Formula, Space group, Case, Theory, Remark, Result, lab value
Ag3BaZn2, Cmcm, -, r²SCAN+rVV10, -, bulk elastic modulus 61 GPa, -
hexagonal molybdenum phosphide, -, -, r²SCAN+rVV10, -, E_f -0.73 eV per atom, -
Lu7Ru2Te2, Imm2, -, r2SCAN meta-GGA, -, E_f -0.77 eV per atom, -
Ni12Pt2Si7, P-6, -, DFT (PBEsol), -, E_f -0.60 eV per atom, -
Bi3Ca3Pt2, Cmcm, -, r2SCAN meta-GGA, -, E_f -0.85 eV per atom, -
AgCuHgSnSe4, I-4, -, HSE06 hybrid DFT, -, calculated band gap Eg 0.26 eV, -
As4MgSi2Zn, I-4, B(Si), "derived from HSE06, and from the study of a defect (r²SCAN, against HSE06's band edges)", -, ΔE between dopant acceptor level EA and nearest band edge 0.04 eV, -
Chevrel-phase LaMo6Se8, -, -, r2SCAN meta-GGA, the magnetic order is undecided, net magnetic moment μ 0.05 μ_B/atom, -
KBa2Al2F11, I4/mmm, -, "r²SCAN (on a learned potential's structures, which DFT didn't relax again where its forces were small, with any size correction from that potential's own relaxations)", -, migration energy Em of He_i along the easiest route 0.5 eV, -
TlHfF5, P21/c, -, HSE06 hybrid DFT, -, calculated band gap Eg 5.90 eV, -
As16BiMg7Zn16, C2/m, -, r²SCANh, -, net magnetic moment μ 0.00 μ_B/atom, -
Hf2NZn, Cmcm, face: (0 1 0), r2SCAN meta-GGA, -, area-weighted mean surface energy from the Wulff construction 1.86 J/m^2; fractional area of the dominant set of symmetry-equivalent faces on the Wulff polyhedron 29 %; flatness of the equilibrium crystal shape 1.13; elongation ratio of the Wulff shape 1.02; ECS sphericity 0.93; ΔEf (5 nm particle) -0.869 eV per atom, -
Ba2Ge5O18Si3, P-6, (10-12) facet, r2SCAN meta-GGA, -, surface energy per unit area 1.18 J/m^2, -
strontium zirconate, Cmcm, -, r2SCAN meta-GGA, -, E_f -3.60 eV per atom, SrZrO3 (Pnma): formation enthalpy -1767.3 kJ/mol (298 K)
Al7La8MgO24, Pm-3m, -, r2SCAN meta-GGA, -, E_f -3.52 eV per atom, -
BaSrNdSbO6, F-43m, (111) surface, r2SCAN meta-GGA, perhaps lowered by a distortion, surface energy per unit area 1.38 J/m^2, -
CdIn2SiAs4, I-42m, -, HSE06+D3, -, calculated band gap Eg 1.18 eV, -
NiGeTeO6, P-31c, neutral Ni vacancy, r²SCAN+U, -, change in net magnetic moment per vacancy 3.95 μB, -
Al2SeTe2, Imm2, -, r2SCAN meta-GGA, -, mean atomic volume 30.6 Å^3/atom, -
I4MnSn, C2/m, (100) facet, r²SCAN+rVV10, -, ionisation energy 5.63 eV, -
Fe7Ge3, C2/m, -, r2SCAN meta-GGA, -, net magnetic moment μ 1.84 μ_B/atom, -
trisodium phosphate, Pmn21, -, HSE06 hybrid DFT, -, calculated band gap Eg 5.81 eV, -
rock-salt gadolinium antimonide, -, (100) facet, r²SCAN+rVV10, -, workfunction 4.11 eV, -
Ag2SnTe2Se, Cmc21, (010) surface, r²SCAN+rVV10, perhaps lowered by a distortion, surface energy per unit area 0.31 J/m^2, -
tin diselenide, Fdd2, -, r²SCAN+rVV10, -, mean atomic volume 34.1 Å^3/atom, SnSe2 (P-3m1): volume 25.74 Å³/atom (diffraction)
cubic calcium zirconate, Pm-3m, without spin polarization, r2SCAN meta-GGA, -, calculated band gap Eg 3.90 eV, -
Cd16Hg15NiO16Se16, P1, -, r2SCAN meta-GGA, -, calculated band gap Eg 0.00 eV, -
RbS3ScZn, Cmcm, -, r²SCAN+rVV10, -, volumetric mass density 3.49 g/cm^3; formation energy ΔEcp relative to the most competing phases -7 meV per atom; E_coh 4.34 eV per atom, -
CCd8Sb15Si8, C2, -, HSEsol, -, mean atomic volume 27.8 Å^3/atom, -
CeCoSb2, P4/nmm, -, r²SCAN+rVV10, -, bulk elastic modulus 64 GPa, -
GaGeSr, P63/mmc, -, r2SCAN meta-GGA, -, volumetric mass density 5.12 g/cm^3; formation energy ΔEcp relative to the most competing phases -11 meV per atom; E_coh 3.47 eV per atom; total density of states (TDOS) at EF 0.34 per eV per atom, -
Bi2Hf, P-3m1, -, r²SCAN+D4, -, net magnetic moment μ 0.00 μ_B/atom, -